Computed values

NbLu2LaO7 (space group Cmcm) by r²SCAN (remark: doubtful: the cell isn't fully relaxed) => mean atomic volume 13.4 Å³ per atom
CoPt3Cu4 (space group P-1) by r²SCAN => mean atomic volume 13.2 Å³ per atom
Sc2Zr2Ti3MnP4 (space group Cmm2) by r²SCAN => mean atomic volume 16.3 Å³ per atom
MgSc2SnO6 (space group P-3m1) by GGA-PBEsol => mean atomic volume 12.3 Å³ per atom
Zr2CuSi4 (space group Cmcm) by GGA-PBEsol => mean atomic volume 15.6 Å³ per atom
YbHg2 (space group P6/mmm) by GGA-PBEsol => mean atomic volume 23.3 Å³ per atom; vs experiment: YbHg2 (P-3m1): volume 24.45 Å³/atom (diffraction)
Ba3Sr5Ca2Zn2 (space group Imm2) by HSE => mean atomic volume 47.9 Å³ per atom
B4CO4 (space group I-4) by GGA-PBEsol => mean atomic volume 6.7 Å³ per atom
CuZrLa (space group Cmcm) by PET-MAD-S 1.6 (machine-learned potential) => mean atomic volume 23.2 Å³ per atom
Mg4TeS3 (space group Amm2) by SOGGA => mean atomic volume 25.6 Å³ per atom
Ti6Ge2Pt (space group P-62m) by PET-OMat-S (machine-learned potential) => mean atomic volume 16.6 Å³ per atom
Zr3Ir2PdAl3 (space group P-62m) by LAK => mean atomic volume 17.9 Å³ per atom